crystal & symmetry & measured & method & atomic volume [A^3/atom] \\
\hline
Li2CrO4·2H2O & P212121 & - & r2SCAN & 9.6 \\
C15 LaMg2 & No. 227 & volume = 28.27 Å³/atom (diffraction) & r2SCAN & 28.3 \\